Computed values

Compound, Space group, System, Theory, Remark, Result, expt.
YTiO₃, "R3c, #161", -, DFT (PBE), -, ΔE_f -3.17 eV per atom, -
rock salt TaC, "Fm3̄m, #225", -, revPBE, -, mean atomic volume 11.3 Å³ per atom, volume = 11.04 Å³/atom (diffraction)
BeMg₂S₂Se, "P3m1, #156", "neutral missing Be atom (v_{Be}), cell size N_atoms = 24", PBEsol+D3(BJ), -, net magnetic moment of the simulation cell (spin only) 1.931 μ_B; maximum local spin moment 0.305 μ_B, -
ordered Ta₀.₅Nb₀.₅N, "Imm2, #44", -, r2SCAN meta-GGA, doubtful, DOS near E_F (about ±0.2 eV) 0.043 states/eV per atom, -
Ni₆BSi₂, "P6̄2m, #189", -, DFT (PBE), -, DOS near E_F (about ±0.4 eV) 0.459 states/eV per atom, -
Ti₂VC₃, "Immm, #71", "(001)-oriented surface, film thickness 13.5 Å", DFT (PBEsol), -, calculated VBM–CBM gap 0.00 eV, -
Sb2Se3, -, sheet, r2SCAN meta-GGA, -, IP 5.31 eV, -
Sn₄As₃, "R3̄m, #166", "(101̄1)-oriented surface, film thickness 3.5 Å", PBE+D3(BJ), -, calculated VBM–CBM gap 0.00 eV, "bulk Sn4As3 (laitakarite type, R-3m): band gap = 0 eV (a metal, no gap)"
ordered Sn₀.₅Ge₀.₅, "P6₃/mmc, #194", "(101̄0)-oriented surface, film thickness 10.0 Å", DFT (PBEsol), -, average nearest-neighbor distance 2.790 Å; distance between the top and bottom atomic planes of the slab 7.258 Å; shortest interatomic distance d_min 2.701 Å, -
SrS, -, "slab cut parallel to the (001) plane, ~12 Å thick", DFT (PBE), -, a-axis lattice constant 4.285 Å; average nearest-neighbor distance 2.987 Å; thickness excluding van der Waals radii 9.082 Å, -
GeSiCSn, "P3m1, #156", "neutral antisite Ge on the Sn sublattice (Ge_{Sn}), cell size N_atoms = 36", AM05, -, DOS near E_F (about ±0.4 eV) 0.099 states/eV per atom, -
LiGe, I41/amd, "(001) surface, 11.4 Å film", DFT (PBEsol), -, surface energy per unit area 0.51 J m⁻², -
cubic CaSnO₃, -, -, DFT (PBE), -, mean atomic volume 13.4 Å³ per atom, volume = 12.28 Å³/atom (diffraction)
Zn2SSe, P63mc, -, DFT (PBEsol), -, a-axis lattice constant 3.878 Å; cell parameter along the c axis 12.72 Å; D_calc 4.847 g/cc; average nearest-neighbor distance 2.346 Å; shortest interatomic distance d_min 2.312 Å, -
NbMo, -, "(010) film, about 9 Å thick ({110} on the underlying cubic axes), with Ta for the outermost Mo", DFT (PBEsol), -, DOS near E_F (about ±0.2 eV) 1.027 states/eV per atom, -
ordered LiTa₀.₅Nb₀.₅O₃, "R3, #146", -, DFT (PBEsol), -, ΔE_mix vs. R3c LiNbO₃ and R3c LiTaO₃ 1.799 meV atom⁻¹, -